Simulation summary

PtHf2S4Te2 (space group P3m1) by HSEsol => calculated band gap Eg 0.00 eV
Sb2Ga2SSe5 (space group P-3m1) by rev-vdW-DF2 => formation enthalpy -0.36 eV per atom
Ga2Si2S7 (space group C2/m) by HSE06 hybrid DFT => calculated band gap Eg 2.09 eV
Hg2GeTe4 (space group I-42m) by r2SCAN meta-GGA => conduction-band effective mass 0.09 m0
NiPt (space group Amm2), +0.5% uniaxial strain along [001] by WC => density of electronic states g(E) within roughly 0.2 eV on either side of the Fermi level 1.694 states/eV per atom, near-EF spin polarization -67.87 %, largest local spin magnetic moment μ_spin 0.826 μB; vs experiment: unstrained Ni0.5Pt0.5 (alloy, Fm-3m): ordered moment = 0.28 μB (for Ni, magnetic diffuse neutron scattering)
Sr2RuFeO6 (space group C2/m), +0.5% uniaxial strain along [100] by r2SCAN meta-GGA => magnetization M 0.80 Bohr magnetons per atom
SrBF5 (space group Pmn21) by r2SCAN meta-GGA => energy at which optical absorption first reaches 10 per micrometre 9.737 eV, reflectance (589 nm) 3.253 %, refractive index at a wavelength of 589 nm 1.440, extinction coefficient at 589 nm 0.000, refractive index at a wavelength of 193 nm 1.512, extinction coefficient at 193 nm 0.000
ordered Hf0.25Ti0.75O2 (space group Cm), biaxially strained by -2% in the (100) plane by PET-OMat-S+D3(BJ) (machine-learned potential) => average volume per atom 12.0 Å3/atom
C6H8N8O8 (space group C2/m), at 4.5 GPa by HSE06+D3 => calculated Eg^dir 1.881 eV, directional harmonic mean hole mass ⟨1/mh*⟩⁻¹ 0.968 m0
BaAuP (space group P-6m2) by PET-OMat-S (machine-learned potential) => stiffness matrix element C44 26.43 GPa, ν_VRH 0.286, longitudinal acoustic velocity (polycrystalline average) 3.661 km/s, polycrystalline transverse sound velocity 2.004 km/s, θD from elastic constants 223.3 K
niobium metal (Nb) (space group Im-3m) by HSE06 hybrid DFT => average volume per atom 17.7 Å3/atom; vs experiment: volume = 18.07 Å³/atom (diffraction)
TaZrSTe3 (space group P3m1), biaxially strained by -3% in the (0001) plane by HSE06+D3(BJ) => average volume per atom 23.1 Å3/atom
AuCs5O2Se (space group P4/mmm), at the lattice parameters of Cs5AuO2Te by B1WC => calculated Eg^dir 2.386 eV, median photon energy of the optical transitions 7.530 eV
Mn5MgSe6 (space group P-62m) by DFT (PBEsol) (remark: doubtful: two programs disagree under PBEsol) => formation enthalpy -0.30 eV per atom
SnNiPd2 (space group P4/mmm) by HSEsol (remark: doubtful: the average over energy may be far from the value at the Fermi level itself, and can even change the other way) => density of electronic states g(E) within roughly 0.2 eV on either side of the Fermi level 0.322 states/eV per atom
SrYAuS3 (space group C2/m) by vdW-DF3-opt2 => formation enthalpy -1.71 eV per atom